Simulation summary

Calculations on $\mathrm{V_{P}}^{0}$ (6-fold site) in ZrRu$_{6}$P$_{4}$ in P$\bar{6}$m2, hexagonal (33-atom host supercell, chemical potentials taken from the elemental phases) with DFT (r2SCAN) yield a defect formation enthalpy ΔH$_{f}$ of 4.22 eV.

Calculations on Ca$_{2}$BiF in P4/nmm, tetragonal with DFT (r2SCAN) yield a calculated E$_{g}$ of 1.08 eV.

In the lab, PuWC2 (Pnma) shows a = 5.621, b = 3.245, c = 10.877 Å (on the paper's own axes). Calculations on PuWC2 in Pnma with DFT (PBEsol) yield a lattice constant a of 5.638 Å, a b of 3.207 Å and a lattice constant c of 10.88 Å.

With DFT (r2SCAN), we obtain for Hf2Si in I4/mcm a near-Fermi-level density of states (DOS, window half-width ≈ 0.2 eV) of 0.343 states/eV per atom.